Calculated properties

HgSnAsBi [R3m]
functional: PBE
a-axis length: 4.585 angstrom
cell length c: 23.25 angstrom
density ρ: 7.100 g/cm^3
nearest-neighbor distance averaged over all atoms: 2.767 angstrom
minimum first-shell distance around Sn: 2.813 angstrom
longest center-to-vertex distance in the Sn coordination polyhedron: 2.959 angstrom

melilite-type Ca2CoSi2O7, ferromagnetic
functional: PBE
a-axis length: 7.888 angstrom
cell length c: 5.066 angstrom
density ρ: 3.237 g/cm^3
nearest-neighbor distance averaged over all atoms: 1.790 angstrom
experimental value: Ca2CoSi2O7 (P-421m): a = 7.844, c = 5.027 Å (297 K, diffraction)

Mn3GaN [P4/mmm]
functional: PBEsol
remark: not the ground state
a-axis length: 3.745 angstrom
cell length c: 3.731 angstrom
density ρ: 7.886 g/cm^3
nearest-neighbor distance averaged over all atoms: 2.024 angstrom
minimum first-shell distance around Ga: 2.643 angstrom
longest center-to-vertex distance in the Ga coordination polyhedron: 2.648 angstrom

NbNiAl2 [Fm-3m]
functional: PBE
a-axis length: 6.163 angstrom
density ρ: 5.832 g/cm^3
nearest-neighbor distance averaged over all atoms: 2.669 angstrom

alpha-LiAlO2 [R-3m], +2.4% isotropic strain within the (0001) plane
functional: PBEsol
a-axis length: 2.871 angstrom
cell length c: 14.10 angstrom
density ρ: 3.263 g/cm^3
nearest-neighbor distance averaged over all atoms: 1.988 angstrom
minimum first-shell distance around Li: 2.132 angstrom
longest center-to-vertex distance in the Li coordination polyhedron: 2.132 angstrom
experimental value: unstrained LiAlO2 (R-3m): a = 2.799, c = 14.18 Å; unstrained LiAlO2 (α, R-3m): density 3.41 g/cm³

Ho2MnGa10 [I4/mmm]
functional: PBE
a-axis length: 4.211 angstrom
cell length c: 28.11 angstrom

L12 ZrIr3
functional: PBE
a-axis length: 3.977 angstrom
density ρ: 17.63 g/cm^3
nearest-neighbor distance averaged over all atoms: 2.812 angstrom
experimental value: a = 3.94 Å (L1_2)

TiNbC2 [P4/mmm]
functional: PBEsol
a-axis length: 3.099 angstrom
cell length c: 4.374 angstrom
density ρ: 6.513 g/cm^3
nearest-neighbor distance averaged over all atoms: 2.187 angstrom
minimum first-shell distance around C: 2.187 angstrom
longest center-to-vertex distance in the C coordination polyhedron: 2.192 angstrom